Q: What does MS2 give for B19 AuTi martensite?
A: The net magnetic moment is 0.56 μB per atom.

As measured, SrS (Fm-3m) has a volume of 27.26 Å³/atom (diffraction).
Task: estimate the PBEsol result for SrS [Pm-3m].
Answer: volume 23.4 Å³ per atom

Q: What does PBEsol give for Sn₂In₃AlMn₆Zr [P-6m2] (spins alternating (10-11) planes)?
A: The density is 8.062 g/cm³ and the mean distance to the nearest neighbour is 2.637 Å.

Q: What does PET-OMat-S (machine-learned potential) give for Ir₄FeSr₂Ge₃ [P-4m2] (-0.75% uniaxial strain along [110])?
A: The volume is 18.9 Å³ per atom.

Q: What does SCAN+rVV10 give for AgPt₆Sc [P4/mmm]?
A: The density of states within about 0.2 eV of the Fermi level is 0.818 states/eV per atom.

Q: What does PET-OMat-S (machine-learned potential) give for HgAsN [P3m1] (remark: doubtful: it relaxed to a cell whose proportions differ from the given one's by over 8%)?
A: The volume is 20.6 Å³ per atom.

Task: estimate the PBEsol result for Si₅Se₅S [Cm].
Answer: formation energy -0.12 eV per atom

Q: What does r2SCAN+rVV10 give for AlInS₂ [I-42d]?
A: The volume is 24.1 Å³ per atom.

Q: What does PBEsol give for GaAlN₂ [P3m1] (-1.2% uniaxial strain along [0001])?
A: The lattice constant a is 3.154 Å, the lattice constant c is 5.035 Å, the density is 4.775 g/cm³, the mean distance to the nearest neighbour is 1.903 Å, the shortest distance from N to its first shell of neighbours is 1.889 Å and the longest distance from N to its first shell of neighbours is 1.950 Å.

Q: What does r2SCAN give for BiAuTe [C2/c]?
A: The theoretical band gap is 0.22 eV.

Task: estimate the HSE06 result for Al₂Ga₃Ti₃ [Pmmm].
Answer: lowest optical phonon at the zone centre (negative if imaginary) 117.7 cm⁻¹

Q: What does LDA give for Mn4Co3Fe [P4/mmm]?
A: The formation energy is 0.12 eV per atom.